Computed values

crystal	symmetry	method	calculated E_g [eV]	observed
monoclinic ordered LiTe0.5S1.5	No. 14	hybrid DFT (HSE06)	1.62	optical gap 1.95 eV (at an unstated temperature, from the optical absorption spectrum)
orthorhombic CsLaCdTe3	No. 63	hybrid DFT (HSE06)	2.46	-